Calculated properties

Task: estimate the HSE result for BaCaPt2N2 (space group P-4m2) (remark: doubtful: it includes the strain energy of another functional's geometry).
Answer: E_f -0.68 eV/atom

As measured, Mo (Im-3m) has a volume of 15.58 Å³/atom (diffraction).
Q: What does HSE give for molybdenum (space group Ibam)?
A: The average volume per atom is 15.7 Å^3/atom.

Q: What does SCAN+rVV10 give for Nb3Ru (space group Pm-3n)?
A: The average volume per atom is 16.8 Å^3/atom.

Q: What does PET-OMat-S+D3(BJ) (machine-learned potential) give for Ga5P2Sb3 (space group I-4m2) (remark: without LO-TO splitting)?
A: The highest phonon wavenumber at q = 0 (without LO–TO splitting) is 328 cm⁻¹.

Task: estimate the GGA-PBEsol result for V2GaC (space group R-3m) (remark: without LO-TO splitting).
Answer: highest phonon wavenumber at q = 0 (without LO–TO splitting) 732 cm⁻¹

Task: estimate the M06-SX result for rubidium aluminate (space group I-42d).
Answer: theoretical energy band gap 6.09 eV

Task: estimate the r²SCAN result for ordered In0.25Ga0.75As (space group P-4m2) (remark: without LO-TO splitting).
Answer: highest phonon wavenumber at q = 0 (without LO–TO splitting) 268 cm⁻¹

Q: What does N12 give for ordered Nb2Ge0.5Si0.5N (space group P-6m2)?
A: The E_f is -0.81 eV/atom.

Q: What does r²SCAN give for Cs2POF5 (space group I4mm)?
A: The electron band mass is 0.54 m₀.

Q: What does r²SCAN give for TiTa2Mo (space group F-43m)?
A: The average volume per atom is 17.0 Å^3/atom.

Q: What does PBEsol+SOC give for TiNb2V (space group F-43m)?
A: The DOS within ~0.2 eV of E_F is 1.963 states/eV per atom.

Task: estimate the r²SCAN result for ordered SrZr0.5Ti0.5O3 (space group C2/m).
Answer: E_f -3.51 eV/atom

Q: What does GGA-PBEsol give for Cu3AlNi2 (space group P3m1)?
A: The single-crystal elastic constant C13 is 106.9 GPa, the single-crystal elastic constant C33 is 315.8 GPa, the single-crystal elastic constant C44 is 59.02 GPa, the maximum local spin moment is 0.278 μB, the Poisson's ratio (Voigt–Reuss–Hill average) is 0.329 and the longitudinal wave velocity of the polycrystalline aggregate is 5.617 km s⁻¹.

Q: What does r²SCAN+D3(BJ) give for Rb2ZnO2 (space group Ibam)?
A: The static k value is 10.9.

Task: estimate the PET-MAD-S 1.6 (machine-learned potential) result for TaMoSi (space group Ima2).
Answer: G_H 121.8 GPa, Young's modulus E in the Hill approximation 302.4 GPa, Poisson's ratio (Voigt–Reuss–Hill average) 0.242, longitudinal wave velocity of the polycrystalline aggregate 5.667 km s⁻¹, polycrystalline transverse sound velocity 3.307 km s⁻¹ and Debye temperature Θ_D from the average sound velocity 441.2 K

Q: What does HISS give for SnHg4Se4Te (space group I-4m2)?
A: The average volume per atom is 31.7 Å^3/atom.

Task: estimate the r²SCAN result for ZrPtCuAl (space group F-43m).
Answer: mass density 9.841 g/cc, ⟨d_NN⟩ 2.743 angstrom, length of lattice vector a 6.336 angstrom and mean distance d_avg of the 8 nearest atoms from the Pt site 2.743 angstrom

Task: estimate the HSE06+BSE result for α-vanadium pentoxide (under biaxial strain of +1.5% in the (100) plane).
Answer: E_b (lowest direct exciton) 1.292 eV and photon energy of the first optically allowed exciton resonance 2.983 eV

Task: estimate the GFN1-xTB (tight binding) result for boron nitride (space group Fmm2) (+1.8% [001]/[010] shear strain).
Answer: elastic strain energy 0.008 meV atom⁻¹ and shear stress τ -0.003 GPa

Task: estimate the r²SCAN result for RhPSe (space group P213).
Answer: average volume per atom 16.5 Å^3/atom

Task: estimate the GGA-PBEsol result for Ga2NAs (space group P-4m2) (cell parameters taken from Ga2NP) (remark: without LO-TO splitting).
Answer: highest phonon wavenumber at q = 0 (without LO–TO splitting) 558 cm⁻¹

Task: estimate the SevenNet-l3i5 (machine-learned potential) result for SrMn2Bi2 (space group I4/mmm) (pressure: 0.5 GPa) (remark: doubtful: it relaxed to a cell whose proportions differ from the given one's by over 8%).
Answer: min. optical phonon freq. at Γ (imag. as negative) -38.47 cm⁻¹

Task: estimate the PET-OMat-S (machine-learned potential) result for ordered Cd0.8Hg0.2S (space group R3m).
Answer: bulk elastic modulus 53 GPa

Q: What does HSE give for ordered LaAlSe0.5S1.5 (space group Cm)?
A: The maximum zone-centre vibrational frequency of the computational cell is 392.6 cm⁻¹ and the excess enthalpy over a mechanical mixture of Pm LaAlSe2 and Pm LaAlS2 is 21.42 meV atom⁻¹.

Q: What does HSE give for MgNiTh2N4 (space group Pmm2) (+3% shear strain between [001] and [100])?
A: The elastic strain energy is 0.755 meV atom⁻¹ and the shear stress τ is 0.534 GPa.

Experimentally, SnO2 (P42/mnm) has a highest zone-centre phonon of 777 cm⁻¹ (rutile, single crystal, B2g mode).
Q: What does AM05 give for rutile tin dioxide (space group P42/mnm) (remark: without LO-TO splitting)?
A: The highest phonon wavenumber at q = 0 (without LO–TO splitting) is 729 cm⁻¹.

Task: estimate the GGA-PBEsol result for ordered Sc0.5Al0.5N (space group R3m) (uniaxial strain ∥ [0001]: +2%) (remark: without LO-TO splitting).
Answer: highest phonon wavenumber at q = 0 (without LO–TO splitting) 669 cm⁻¹

Q: What does rMS-RPBEl give for Gd3ScO (space group Pm-3m) (under biaxial strain of +2.4% in the (001) plane, other dimensions fixed) (remark: not the ground state)?
A: The DOS within ~0.2 eV of E_F is 1.016 states/eV per atom, the spin polarization P close to the Fermi level is -20.10 % and the maximum local spin moment is 6.996 μB.

Task: estimate the GGA-PBEsol result for Nb2PdSi2 (space group Immm) (uniaxial strain ∥ [100]: +1.5%).
Answer: average volume per atom 15.1 Å^3/atom

Task: estimate the HSE06+D3(BJ) result for HfZrPtS6 (space group P3m1) (under biaxial strain of +2.25% in the (0001) plane, other dimensions fixed).
Answer: theoretical energy band gap 1.16 eV

Q: What does WC give for ordered Mg0.4Zn0.6S (space group I-4m2)?
A: The average volume per atom is 20.6 Å^3/atom.

Q: What does HSE06+D3(BJ) give for PtSSe (space group C2/m) (+2.4% biaxial strain in the (100) plane) (remark: without LO-TO splitting)?
A: The highest phonon wavenumber at q = 0 (without LO–TO splitting) is 348 cm⁻¹.